Within the study of doping limits (r2SCAN, against HSE06's band edges), SnSi2N4 (R-3, No. 148) is found to have a p-type dopability limit above the valence band edge of 0.53 eV and an n-type doping limit below the conduction band minimum of -0.01 eV. Within r²SCAN, MgBe2N2 (P-3m1, No. 164) (face: (0 0 1)) is found to have an area fraction of {0001} facets in the Wulff shape of 12 %. Within r²SCAN, Sr2NiSbO6 (I4/m, No. 87) is found to have a V/N of 12 Å^3/atom. Within r²SCAN, Zr5RuSb2 (I4/mcm, No. 140) is found to have a computed E_gap of 0.0 eV. spinel-type Li2MoO4 was studied in r2SCAN+U+rVV10, where its V/N equals 10 Å^3/atom. Measurements on Li2MoO4 (R-3) find a volume of 13.49 Å³/atom (150 K, diffraction). Within r²SCAN, W2NiPt3 (Pmmn, No. 59) is found to have a bulk modulus of 303 GPa. NbCo2Zn (Fm-3m, No. 225) was studied in r²SCAN, where its modulus of rigidity (G) equals 99 GPa and its modulus of elasticity in tension equals 250 GPa. Within r2SCAN+rVV10, NaZn3AlSe5 (P2_12_12_1, No. 19) is found to have a magnetization M of 0.0 μ_B/atom. Li2ZnSnTe4 (I-4, No. 82) was studied in G0W0 from r2SCAN (with r2SCAN's spin-orbit coupling added), where its computed lowest direct G₀W₀ quasiparticle gap including SOC equals 2.13 eV and its computed minimum direct gap minus fundamental gap from G0W0 with spin-orbit coupling equals 0.16 eV. Within derived from HSE06, and from a hydrogen-like model (on r2SCAN's band mass), and from the study of a defect (r2SCAN, against HSE06's band edges), Cl on S's site in In2SeS2 (Fddd) is found to have a defect formation energy of the ionised donor at the conduction band edge of 0.28 eV. Within r²SCAN, Sc3O (R-3m, No. 166) (remark: the magnetic order is undecided) is found to have a magnetization M of 0.3 μ_B/atom. The (10-12) surface of AgTi3Se6 (P-31m) was studied in r²SCAN, where its workfunction equals 5.3 eV. Within r²SCAN, BaNiO2 (Pnma, No. 62) is found to have a computed E_gap of 1.0 eV. Within r2SCAN+rVV10, Mg12Zn2AlMoTe16 (I-42m, No. 121) is found to have a formation energy per atom of -0.8 eV atom⁻¹. Within r2SCAN+U, ZnV3O8 (C2/m, No. 12) is found to have a bulk modulus of 119 GPa. the Fe14GaSi (001) surface (P4/mmm, No. 123) was studied in RPBE, where its adsorption energy of atomic nitrogen at the GGA-RPBE level equals -1.11 eV.